{"compound": "Bi2RuFeO6", "space_group": "R3", "method": "DFT (r2SCAN)", "remark": "doubtful: it includes the strain energy of another functional's geometry", "formation energy per atom [eV/atom]": -1.28}
{"compound": "Cd2Pb3S3Se2", "space_group": "R3m", "method": "DFT-PBE", "formation energy per atom [eV/atom]": -0.52}
{"compound": "wurtzite silicon carbide", "system": "from an initial WZ structure", "method": "SCAN", "remark": "doubtful: it includes the strain energy of another functional's geometry", "formation energy per atom [eV/atom]": -0.34, "measured": "SiC (3C, F-43m): formation enthalpy -62.7 kJ/mol (298 K)"}
{"compound": "Re2ZrHfSi2", "space_group": "Pm", "method": "PW91", "remark": "doubtful: it includes the strain energy of another functional's geometry", "formation energy per atom [eV/atom]": -0.76}
{"compound": "Ga2Cs2Br3Cl3", "space_group": "Fmm2", "method": "revTPSS", "formation energy per atom [eV/atom]": -1.36}
{"compound": "Pd2Pt2GeSi3", "space_group": "Pm", "method": "vdW-DF", "remark": "doubtful: it includes the strain energy of another functional's geometry", "formation energy per atom [eV/atom]": -0.37}
{"compound": "Sn4Mn6HfGe2", "space_group": "P6/mmm", "method": "optB86b-vdW", "remark": "doubtful: it includes the strain energy of another functional's geometry", "formation energy per atom [eV/atom]": -0.18}
{"compound": "MnCdS2", "space_group": "P3m1", "method": "SevenNet-0 (machine-learned potential)", "remark": "not the ground state", "formation energy per atom [eV/atom]": -0.59}
{"compound": "MgGeN2", "space_group": "R3m", "method": "PBE+D3", "formation energy per atom [eV/atom]": -0.44}
{"compound": "ordered Ge0.5Sn0.5C", "space_group": "R3m", "method": "DFT-PBEsol", "formation energy per atom [eV/atom]": 0.71}
{"compound": "Ga2InBN4", "space_group": "Cm", "method": "DFT-PBEsol", "formation energy per atom [eV/atom]": -0.31}
{"compound": "ZrSc2PbO6", "space_group": "I-42m", "method": "DFT-PBE", "remark": "doubtful: it includes the strain energy of another functional's geometry", "formation energy per atom [eV/atom]": -2.87}
{"compound": "PdHfSe4", "space_group": "P2/m", "method": "DFT-PBEsol", "remark": "doubtful: it includes the strain energy of another functional's geometry", "formation energy per atom [eV/atom]": -0.73}
{"compound": "ordered Ta0.2Nb0.8P", "space_group": "Amm2", "method": "PET-OMat-S (machine-learned potential)", "formation energy per atom [eV/atom]": -0.98}
{"compound": "Ca2AuAlO4", "space_group": "P4/mmm", "method": "MACE-MPA-0 (machine-learned potential)", "formation energy per atom [eV/atom]": -1.99}
{"compound": "ordered W0.5Mo0.5S2", "space_group": "Pmma", "method": "optB88-vdW", "formation energy per atom [eV/atom]": -1.06}
{"compound": "SnCuO2", "space_group": "P4/nmm", "method": "DFT (LDA)", "formation energy per atom [eV/atom]": -0.97}
{"compound": "SnCO4", "space_group": "P321", "method": "MACE-MPA-0 (machine-learned potential)", "formation energy per atom [eV/atom]": -0.87}
{"compound": "Bi3As3Te4Se2", "space_group": "P3m1", "method": "MACE-MPA-0 (machine-learned potential)", "remark": "doubtful: it includes the strain energy of another functional's geometry", "formation energy per atom [eV/atom]": -0.07}
{"compound": "LaBe2N2Cl", "space_group": "P-6m2", "method": "DFT-PBE", "formation energy per atom [eV/atom]": -0.79}
{"compound": "GaAl2Sc3N6", "space_group": "C2/m", "method": "DFT (r2SCAN)", "remark": "doubtful: it includes the strain energy of another functional's geometry", "formation energy per atom [eV/atom]": -1.45}
{"compound": "Zr2SrBaO6", "space_group": "Cmcm", "method": "DFT-PBEsol", "remark": "doubtful: it includes the strain energy of another functional's geometry", "formation energy per atom [eV/atom]": -3.37}
{"compound": "LiTaO3 (lithium tantalate)", "space_group": "R-3", "system": "R3 atomic arrangement with 57% mixed pairs", "method": "DFT-PBE", "formation energy per atom [eV/atom]": -2.60, "measured": "LiTaO3 (rhombohedral, R3c): formation enthalpy -1416 kJ/mol (powder, 298 K, oxide melt solution calorimetry with thermochemical cycle)"}
{"compound": "GeBiInTe4", "system": "atomically thin sheet", "method": "rev-vdW-DF2", "formation energy per atom [eV/atom]": -0.15}